Calculated properties

Q: What does B1WC give for a gold substitutional on copper in delafossite CuScO2 (space group R-3m, No. 166) (with 25% gold)?
A: The calculated largest spacing between adjacent energy levels near the Fermi level is 3.286 eV and the calculated energy separation between the highest filled and lowest empty states is 3.286 eV.
Experiment gives undoped CuScO2 (3-layer polytype, R-3m) an optical gap of 3.88 eV (powder, UV-vis absorption spectra).

Task: estimate the PBEsol result for a selenium substitutional on phosphorus (site 1 of 5) in AlIn5P5As (space group Cm, No. 8) (1 in every 15 substituted).
Answer: calculated largest spacing between adjacent energy levels near the Fermi level 0.589 eV and calculated energy separation between the highest filled and lowest empty states 0.000 eV

Task: estimate the PBEsol result for AuLaOS (space group Cmme, No. 67).
Answer: calculated largest spacing between adjacent energy levels near the Fermi level 0.762 eV and calculated energy separation between the highest filled and lowest empty states 0.762 eV

Task: estimate the HSE06 result for an arsenic substitutional on selenium in Zn3SSe2 (space group I-4m2, No. 119) (1 in every 10 substituted).
Answer: calculated largest spacing between adjacent energy levels near the Fermi level 1.748 eV, calculated energy separation between the highest filled and lowest empty states 0.546 eV, net spin magnetisation per cell 1 μ_B and largest on-site spin moment 0.296 μ_B

Q: What does HSE06 give for a silicon substitutional on antimony (site 3 of 3) in BiSb3Se6 (space group Cm, No. 8) (1 in every 9 substituted)?
A: The calculated largest spacing between adjacent energy levels near the Fermi level is 0.344 eV, the calculated energy separation between the highest filled and lowest empty states is 0.344 eV, the net spin magnetisation per cell is 0.998 μ_B and the largest on-site spin moment is 0.216 μ_B.

Q: What does WC give for a niobium substitutional on aluminum in rhombohedral AlLaO3 (1 in every 8 substituted)?
A: The calculated largest spacing between adjacent energy levels near the Fermi level is 3.156 eV and the calculated energy separation between the highest filled and lowest empty states is 0.000 eV.
As measured, undoped AlLaO3 (R-3c) has a band gap of 5.6 eV (single crystal, optical measurement).

Task: estimate the BEEF-vdW result for Ca2MnWO6 (space group P21/c) (remark: not the ground state).
Answer: calculated largest spacing between adjacent energy levels near the Fermi level 0.572 eV and calculated energy separation between the highest filled and lowest empty states 0.572 eV

Task: estimate the DD-RSH-CAM result for CaZr2TeO8 (space group Cmmm).
Answer: calculated largest spacing between adjacent energy levels near the Fermi level 5.541 eV and calculated energy separation between the highest filled and lowest empty states 5.541 eV

Q: What does HSE06 give for Co substituting for Zn in ilmenite-type ZnSnO3 (space group R-3) (1 in 8) (remark: doubtful)?
A: The calculated largest spacing between adjacent energy levels near the Fermi level is 2.451 eV.
Experiment gives undoped ZnSnO3 (R-3) an optical gap of 3.7 eV (at an unstated temperature, by optical absorption).

Q: What does HSE06 give for N substituting for S (3-fold site) in TlCuHfS3 (space group Cmcm) (1 in 18)?
A: The calculated largest spacing between adjacent energy levels near the Fermi level is 1.626 eV and the calculated energy separation between the highest filled and lowest empty states is 0.000 eV.

Q: What does PBEsol give for MgBaS2O8 (space group R-3, No. 148)?
A: The calculated largest spacing between adjacent energy levels near the Fermi level is 6.124 eV and the calculated energy separation between the highest filled and lowest empty states is 6.124 eV.

Q: What does HSE06 give for AgBa8As5 (space group I-4, No. 82)?
A: The calculated largest spacing between adjacent energy levels near the Fermi level is 1.536 eV and the calculated energy separation between the highest filled and lowest empty states is 1.536 eV.

Q: What does PBEsol0 give for Al4Ga4N7P (space group Pm, No. 6) (remark: doubtful)?
A: The calculated largest spacing between adjacent energy levels near the Fermi level is 1.363 eV.

Q: What does HSE06 give for a neutral missing oxygen atom in Bi2Ba5O2 (space group P4/mmm, No. 123) (36-atom supercell) (remark: doubtful: the moment doesn't fit the electron count, so bands are partly filled on this k-mesh)?
A: The calculated largest spacing between adjacent energy levels near the Fermi level is 0.204 eV, the calculated energy separation between the highest filled and lowest empty states is 0.000 eV, the net spin magnetisation per cell is 1.251 μ_B and the largest on-site spin moment is 0.029 μ_B.

Task: estimate the HSEsol result for a neutral Fe-on-V antisite in FeVO4 (space group I-4m2) (24-atom cell) (remark: doubtful).
Answer: calculated largest spacing between adjacent energy levels near the Fermi level 2.038 eV
When undoped FeVO4 (phase I, P-1) is measured, the band gap is 2.1 eV.

Q: What does HSE06 give for ZrSiO4 (space group I41/amd, No. 141)?
A: The calculated largest spacing between adjacent energy levels near the Fermi level is 6.514 eV and the calculated energy separation between the highest filled and lowest empty states is 6.514 eV.
Experimentally, it has a band gap of 6.5 eV (body-centred tetragonal, approximate).

Task: estimate the DD-r2SCANH result for ScYN2 (space group Pmm2, No. 25).
Answer: calculated largest spacing between adjacent energy levels near the Fermi level 1.072 eV and calculated energy separation between the highest filled and lowest empty states 1.072 eV

Task: estimate the HSE06 result for an indium substitutional on boron (site 2 of 2) in Al2B3N5 (space group I-4m2, No. 119) (with 6.67% indium).
Answer: calculated largest spacing between adjacent energy levels near the Fermi level 3.803 eV and calculated energy separation between the highest filled and lowest empty states 3.803 eV

Task: estimate the HSE06+D3(BJ) result for a tungsten substitutional on niobium in NbSe2Cl2 (space group P-1, No. 2) (1 in every 6 substituted).
Answer: calculated largest spacing between adjacent energy levels near the Fermi level 0.753 eV, calculated energy separation between the highest filled and lowest empty states 0.715 eV, net spin magnetisation per cell 1 μ_B and largest on-site spin moment 0.238 μ_B

Task: estimate the HSE06 result for Zn4CdMg3S8 (space group P3m1, No. 156).
Answer: calculated largest spacing between adjacent energy levels near the Fermi level 2.907 eV and calculated energy separation between the highest filled and lowest empty states 2.907 eV

Task: estimate the HISS result for a bromine substitutional on oxygen (site 1 of 3) in SiO2 (space group C2/c, No. 15) (with 8.33% bromine) (remark: doubtful).
Answer: calculated largest spacing between adjacent energy levels near the Fermi level 3.214 eV
Measurements on undoped SiO2 (phase not stated) find a band gap of 9.0 eV (indirect).

Q: What does HISS give for SiSe2 (space group P21/c, No. 14)?
A: The calculated largest spacing between adjacent energy levels near the Fermi level is 3.673 eV and the calculated energy separation between the highest filled and lowest empty states is 3.673 eV.
In experiments on SiSe2 (phase not stated), the band gap is 2.4 eV.

Task: estimate the r2SCAN+rVV10 result for an indium substitutional on germanium in SnSrGeO5 (space group C2/c, No. 15) (1 in every 4 substituted).
Answer: calculated largest spacing between adjacent energy levels near the Fermi level 2.618 eV and calculated energy separation between the highest filled and lowest empty states 0.189 eV

Task: estimate the HSE06 result for an arsenic substitutional on sulfur in Cd4STe3 (space group Amm2, No. 38) (1 in every 4 substituted).
Answer: calculated largest spacing between adjacent energy levels near the Fermi level 1.048 eV and calculated energy separation between the highest filled and lowest empty states 0.000 eV

Q: What does LMBJ give for Al2CuAgS4 (space group I-42m, No. 121)?
A: The calculated largest spacing between adjacent energy levels near the Fermi level is 2.135 eV and the calculated energy separation between the highest filled and lowest empty states is 2.135 eV.

Q: What does HSE06 give for a nitrogen substitutional on oxygen in palladinite (PdO) (1 in every 16 substituted)?
A: The calculated largest spacing between adjacent energy levels near the Fermi level is 0.805 eV and the calculated energy separation between the highest filled and lowest empty states is 0.000 eV.
When undoped PdO (P42/mmc) is measured, the band gap is 1.0 eV.

Task: estimate the DSH result for a neutral O interstitial in Sr2ScNbO6 (space group C2/m) (30-atom cell).
Answer: calculated largest spacing between adjacent energy levels near the Fermi level 5.759 eV and calculated energy separation between the highest filled and lowest empty states 5.759 eV

Task: estimate the HSE06 result for monoclinic WO3 (space group P21/c, No. 14).
Answer: calculated largest spacing between adjacent energy levels near the Fermi level 2.950 eV and calculated energy separation between the highest filled and lowest empty states 2.950 eV
Experiment gives it a band gap of 2.6 eV.

Q: What does r²SCAN give for Ti substituting for Hg in stannite Cu2HgSiTe4 (space group I-42m) (1 in 4)?
A: The calculated largest spacing between adjacent energy levels near the Fermi level is 0.201 eV and the calculated energy separation between the highest filled and lowest empty states is 0.000 eV.

Task: estimate the DD-PBE0 result for a neutral Se vacancy (site 5 of 5) in Cs2PSe5 (space group P-1) (32-atom cell).
Answer: calculated largest spacing between adjacent energy levels near the Fermi level 2.613 eV and calculated energy separation between the highest filled and lowest empty states 2.613 eV

Task: estimate the HSE06 result for a neutral H vacancy in CsH (space group P63/mmc) (36-atom cell).
Answer: calculated largest spacing between adjacent energy levels near the Fermi level 2.187 eV, calculated energy separation between the highest filled and lowest empty states 0.723 eV, net spin magnetisation per cell 1 μ_B and largest on-site spin moment 0.016 μ_B
Measurements on CsH (Fm-3m) find a band gap of 4.4 eV (at zero pressure).

Task: estimate the B3LYP result for CuBaSi2P3 (space group P21/m, No. 11).
Answer: calculated largest spacing between adjacent energy levels near the Fermi level 2.062 eV and calculated energy separation between the highest filled and lowest empty states 2.062 eV